Simulation summary

We ran DFT (r2SCAN) on Rb$_{4}$In$_{2}$S$_{5}$ (space group #5) and found that its atomic volume is 33 A^3/atom.
When Ca$_{3}$Cu$_{4}$ (space group #71) is calculated with DFT (r2SCAN), the atomic volume is 22 A^3/atom.
When InNbO$_{4}$ (space group #12) is calculated with DFT (r2SCAN), the atomic volume is 14 A^3/atom. Experimentally, InNbO4 (P2/c) has a volume of 11.96 Å³/atom (diffraction).
When LiNb2O5 (space group Cmmm) is calculated with hybrid DFT (HSE06), the atomic volume is 13 A^3/atom.
When Y$_{15}$PdAu$_{16}$ (space group #225) is calculated with DFT (r2SCAN), the atomic volume is 23 A^3/atom.
We ran hybrid DFT (HSE06) on ScVO$_{4}$ (space group #13) and found that its atomic volume is 10 A^3/atom. In the lab, ScVO4 (I41/amd) shows a volume of 11.72 Å³/atom (diffraction).
We ran r²SCAN+U on Mg9V10O24 (space group P-1) and found that its atomic volume is 11 A^3/atom.
When Rb2KRhCl6 (space group P-3m1) is calculated with HSEsol, the atomic volume is 32 A^3/atom.
When KAgSn$_{3}$ (space group #107) is calculated with r²SCAN+rVV10, the atomic volume is 28 A^3/atom.
We ran DFT (r2SCAN) on ZnInAlO$_{4}$ (space group #160) and found that its atomic volume is 11 A^3/atom.
When K$_{2}$Ti$_{4}$O$_{9}$ (space group #12) is calculated with DFT (r2SCAN), the atomic volume is 13 A^3/atom.
When TiOF (space group #123) is calculated with DFT (r2SCAN), the atomic volume is 11 A^3/atom.
We ran DFT (PBEsol) on Sr3In4Pb (space group Cmcm) and found that its atomic volume is 31 A^3/atom.
We ran r²SCAN+rVV10 on Tl$_{2}$CO$_{3}$ (space group #12) and found that its atomic volume is 17 A^3/atom.
We ran DFT (r2SCAN) on Fe8Co2Ge (space group P-1) and found that its atomic volume is 12 A^3/atom.
We ran vdW-DF3-opt2 on ZrSnTe4 (space group Cmc21) and found that its atomic volume is 31 A^3/atom.